[B3LYP] In4P3As in #38: calculated electronic band gap = 1.52 eV
[hybrid DFT (HSE06)] tantalum arsenide in #109, (100) surface plane, thickness t = 3.5 Å (remark: doubtful: the step to a band edge, which was taken from another method's bands, may not hold here): calculated electronic band gap = 0.45 eV
[hybrid DFT (HSE06)] Mg2CaCl6 in #12, sheet, 1-layer-thick film: calculated electronic band gap = 7.10 eV
[HSEsol] Te2MoO9 in P-3m1: calculated electronic band gap = 1.67 eV
[PBE+D3(BJ)] Sb2SeTe2 in R3m, sheet, 3 layers (remark: doubtful): calculated electronic band gap = 0.15 eV; vs measured: bulk Sb2SeTe2 (alloy, R-3m): band gap 0.42 eV (98 K, FTIR)
[DFT (PBE)] ScAlAs2 in #166, (11-20) surface plane, thickness t = 3.8 Å: calculated electronic band gap = 0.89 eV
[rev-vdW-DF2] SnPtS4 in #10, sheet, 1-layer-thick film: calculated electronic band gap = 1.28 eV
[DFT (PBEsol)] BaNi2As2 in #12, (001) surface plane, thickness t = 11.7 Å: calculated electronic band gap = 0.00 eV; vs measured: bulk BaNi2As2 (C2/m): band gap 0 eV (a metal, no gap)
[HSE06@PBE] InGa3Se4 in #8: calculated electronic band gap = 1.41 eV
[DFT (LDA)] HfNbC2 in #123, (110) surface plane, thickness t = 4.6 Å: calculated electronic band gap = 0.00 eV
[PBE+D3(BJ)] GaAl2N3 in #36: calculated electronic band gap = 3.38 eV; vs measured: GaAl2N3 (alloy, P63mc): band gap 4.87 eV (film, optical transmittance and reflectance)
[DFT (LDA)] rhombohedral bismuth iodide in #148: calculated electronic band gap = 2.23 eV; vs measured: optical gap 1.81 eV (298 K, absorption edge, 200 um thick, optical transmission)